{"compound": "CdPt₂Sc", "space_group": "P4/mmm, tetragonal", "method": "PBEsol", "remark": "doubtful: differences from other cells or methods may come from unequal k-meshes, smearings or other settings", "shear modulus (Hill average) [GPa]": 51.42, "Young's modulus (Hill average) [GPa]": 139.7, "elastic constant C11 [GPa]": 204.4, "elastic constant C12 [GPa]": 129.2, "elastic constant C13 [GPa]": 145.8, "elastic constant C33 [GPa]": 233.2}
{"compound": "Ti2VPtN", "space_group": "P4/mmm", "method": "PBEsol", "formation energy [eV per atom]": -1.15}
{"compound": "Cr₂BaO₄", "space_group": "Imma, orthorhombic", "method": "r2SCAN", "remark": "not the ground state; doubtful", "hole mass (harmonic mean over directions) [m_e]": 3.935}
{"compound": "rutile VO2", "space_group": "P42/mnm", "system": "+1.5% uniaxial strain along [110]", "method": "MACE-MPA-0 (machine-learned potential)", "volume [Å³ per atom]": 10.4, "lab value": "unstrained VO2 (P42/mnm): volume 9.77 Å³/atom (diffraction)"}